Calculated properties

| compound | space group | expt. | functional | remark | average volume per atom [Å3/atom] |
|---|---|---|---|---|---|
| ordered AlAs0.4Sb0.6 | R3m | - | r²SCAN | - | 26.8 |
| ordered Mg0.25Zn0.75O | P21/m | - | PBEsol | - | 9.6 |
| CaPdAgSi2 | I-4m2 | - | PBEsol | - | 17.7 |
| Pd3Ge | Pnma | - | PET-OMat-S (machine-learned potential) | - | 15.5 |
| LaScCu4 | P6/mmm | - | PET-OMAD-S (machine-learned potential) | doubtful: it relaxed to a cell whose proportions differ from the given one's by over 8% | 17.3 |
| Y8IrZn2 | C2/m | - | PBEsol | - | 25.5 |
| Ga3Al2As4Sb | Cm | - | HSE06 | - | 24.1 |
| Pt3Ag2 | P-3m1 | - | r²SCAN | - | 15.9 |
| Mn3IrRhSe8 | Cm | - | HSE06 | not the ground state | 22.5 |
| Li4Ba2SrCaP4 | C2/m | - | r²SCAN | - | 23.2 |
| Hg4PoTe3 | Pm-3m | - | r²SCAN | - | 28.8 |
| NbTe2 | P-6m2 | NbTe2 (C2/m): volume 26.20 Å³/atom (diffraction) | rVV10 | - | 27.8 |